{"compound": "BaMg2SbBi", "space_group": "P3m1", "method": "PBEsol+D3(BJ)", "V/N [Å³ per atom]": 31}
{"compound": "RbCrS2", "space_group": "R3m", "system": "-1% isotropic strain within the (10-10) plane", "method": "GGA-PBEsol", "V/N [Å³ per atom]": 20}
{"compound": "NbRuAs", "space_group": "F-43m", "method": "PET-OMat-S+D3(BJ) (machine-learned potential)", "V/N [Å³ per atom]": 17}
{"compound": "ordered Mg0.75Cd0.25Te0.25S0.75", "space_group": "R3m", "system": "uniaxial strain ∥ [11-20]: -1%", "method": "r2SCAN meta-GGA", "V/N [Å³ per atom]": 26}
{"compound": "HfTaW4", "space_group": "Cmmm", "method": "HSE06 hybrid DFT", "V/N [Å³ per atom]": 17}
{"compound": "CrO2", "space_group": "Pa-3", "method": "r²SCAN+rVV10", "V/N [Å³ per atom]": 9, "observed": "CrO2 (P42/mnm): volume 9.50 Å³/atom (diffraction)"}
{"compound": "ordered Cd0.8Hg0.2Se0.2Te0.8", "space_group": "I-4m2", "method": "HSE06 hybrid DFT", "V/N [Å³ per atom]": 34}
{"compound": "Ta2V2AlSn", "space_group": "C2/m", "method": "HSE06 hybrid DFT", "V/N [Å³ per atom]": 16}
{"compound": "Sr2Pt2Si5Ge", "space_group": "Amm2", "method": "GGA-PBEsol", "V/N [Å³ per atom]": 19}
{"compound": "Pb2ZnO2Br2", "space_group": "C2/m", "method": "rVV10", "V/N [Å³ per atom]": 22}
{"compound": "lonsdaleite Si", "system": "uniaxial strain ∥ [0001]: +1%", "method": "modified Tersoff (force field)", "V/N [Å³ per atom]": 20, "observed": "unstrained Si (Fd-3m): volume 20.02 Å³/atom (diffraction)"}
{"compound": "BaAg2MoS4", "space_group": "I222", "method": "MACE-MPA-0 (machine-learned potential)", "remark": "not the ground state; doubtful: it relaxed to a cell whose proportions differ from the given one's by over 8%", "V/N [Å³ per atom]": 25}